DFT results

hexagonal BaCdCu [#187] / vdW-DF2 / volume: 32.8 Å³/atom
orthorhombic Cu2SnS3 [#44] / PET-OMAD-S (machine-learned potential) / volume: 19.5 Å³/atom; vs expt.: Cu2SnS3 (Cc): volume = 20.11 Å³/atom (diffraction)
Mg2MnHf3Ir6 [Immm] / HSEsol / volume: 15.6 Å³/atom
CaPtAs2O8 [C2/m], -1% biaxial strain in the (001) plane / r2SCAN+SOC / volume: 12.9 Å³/atom
orthorhombic Ca2AlNO2 [#36] / r2SCAN+D3(BJ) / volume: 14.4 Å³/atom
In3GaP2Sb2 [C2/m] / PET-OMat-S (machine-learned potential) / volume: 23.8 Å³/atom
rhombohedral In3Al2AsSb4 [#160], under 0.5 GPa pressure / AM05 / volume: 31.0 Å³/atom
orthorhombic GaO [#44], ε_[010] = -1%, uniaxial / vdW-DF3-opt1 / volume: 15.1 Å³/atom